| Compound | Symmetry | Case | Functional | Remark | Result | experiment |
|---|---|---|---|---|---|---|
| Ag2TaNbO6 | Amm2 | - | mBJ | - | electron band mass 1.72 mₑ | - |
| ordered Sc0.5Al0.5N | P4/mmm | +2% biaxial strain parallel to (001) | r²SCAN0 | - | computed minimum direct band gap 2.955 eV | - |
| ZrMoN2 | P-6m2 | +1.5% biaxial strain in the (0001) plane, other dimensions held | DFT (PBE) | - | density of states within about 0.2 eV of the Fermi energy 0.255 states/eV per atom; strain energy 9.340 meV/atom; mean biaxial stress (tension positive) 8.987 GPa | - |
| Hf2SrBaO6 | Fm-3m | - | PET-OMat-S (machine-learned potential) | - | V/N 14.5 Å3/atom | - |
| PbBa2GeF12 | C2/m | ε_[010] = -3%, uniaxial | HSE06@PBE | - | computed band gap Eg 5.52 eV | - |
| CoPt3Ni2Cu6 | Pmm2 | +2.4% biaxial strain in the (100) plane | DFT (PBEsol) | - | cell parameter a 2.578 angstrom; length of lattice vector b 13.02 angstrom; lattice constant c 4.489 angstrom; D_calc 12.60 g/cm³; ⟨dNN⟩ 2.571 angstrom; minimum distance from Ni to its nearest neighbors 2.578 angstrom | - |
| AlB2-type ScB2 | - | ε_[11-20] = -1%, uniaxial | DFT (PBEsol) | - | lattice constant c 3.490 angstrom; D_calc 3.778 g/cm³; ⟨dNN⟩ 2.028 angstrom; minimum distance from Sc to its nearest neighbors 2.501 angstrom; maximum distance from Sc to its first-shell neighbors 2.511 angstrom; mean transverse strain ε_trans 0.112 % | unstrained ScB2 (AlB2 type, P6/mmm): a = 3.146, c = 3.517 Å, density 3.67 g/cm³ (298 K) |
| HgCdSe2 | P63mc | on the lattice of HgZnSe2 | DFT (PBEsol) | - | ⟨dNN⟩ 2.547 angstrom; mean distance between the cadmium site and the 4 closest atoms 2.543 angstrom | - |
| In4PAs2Sb | P3m1 | - | DFT (r2SCAN) | - | V/N 29.4 Å3/atom | - |
| PtTe2 | - | isolated sheet | DFT (r2SCAN) | - | ionization potential (IP) 4.92 eV | - |
| Li2ZnCdP2 | P-4m2 | -1% uniaxial strain along [100] | DFT (PBE) | - | lattice constant c 5.963 angstrom; D_calc 4.038 g/cm³; ⟨dNN⟩ 2.541 angstrom; minimum distance from Zn to its nearest neighbors 2.497 angstrom; maximum distance from Zn to its first-shell neighbors 2.515 angstrom; mean transverse strain ε_trans 0.207 % | - |
| InAgNi | P3m1 | - | DFT (PBEsol) | - | V/N 15.6 Å3/atom | - |
| pyrite FeS2 | Pa-3 | - | DFT (r2SCAN) | without LO-TO splitting | highest optical phonon frequency at Γ 449 1/cm | highest zone-centre phonon 430 cm⁻¹ (pyrite, cubic, single crystal, 300 K, micro-Raman) |
| SrTiO3 | Amm2 | +1% biaxial strain in the (010) plane | GW (G0W0 from PBEsol) | - | computed minimum direct band gap 4.140 eV | unstrained SrTiO3 (cubic perovskite, Pm-3m): smallest direct gap 3.77 eV (single crystal, 300 K, spectroscopic ellipsometry) |
| CdHgSTe | P3m1 | -1.5% biaxial strain in the (0001) plane, other dimensions held | DFT (PBEsol) | - | ⟨dNN⟩ 2.582 angstrom; minimum distance from S to its nearest neighbors 2.497 angstrom; maximum distance from S to its first-shell neighbors 2.594 angstrom | - |
| Pt3CaSrO8 | R3m | - | DFT (PBE) | - | computed minimum direct band gap 0.886 eV | - |
| Y2InAlN4 | P2/m | - | DFT (PBEsol) | - | computed band gap Eg 1.43 eV | - |
| Ti2WNbO8 | Pm | - | PET-OMat-S (machine-learned potential) | - | V/N 11.5 Å3/atom | - |
| NaKH4N2 | Pm | pressure: 3 GPa | DFT (r2SCAN) | - | computed minimum direct band gap 2.691 eV | - |
| WHfCN | P3m1 | - | DFT (PBEsol) | - | density of states within about 0.2 eV of the Fermi energy 0.346 states/eV per atom; mean magnitude of the group velocity on the Fermi surface 4.119 10⁵ m/s | - |
| Cs2S | Fm-3m | - | DFT (LDA) | - | V/N 40.3 Å3/atom | Cs2S (Pnma): volume 39.93 Å³/atom (diffraction) |
| MgCd2STe2 | Imm2 | +2% biaxial strain in the (100) plane | DFT (PBE) | without LO-TO splitting | highest optical phonon frequency at Γ 284 1/cm | - |
| ReNbS4 | - | isolated sheet, biaxial in-plane strain ε = +0.8% | DFT (PBEsol) | - | reciprocal of the direction-averaged inverse hole effective mass 1.685 mₑ | - |
| ordered Mg0.5Zn0.5O | R3m | - | DFT (PBE) | - | lowest optical-branch frequency at the BZ center (negative for an imaginary mode) 120.5 1/cm; ε∞ (isotropic average) 3.829; directionally averaged long-wavelength refractive index 1.957 | - |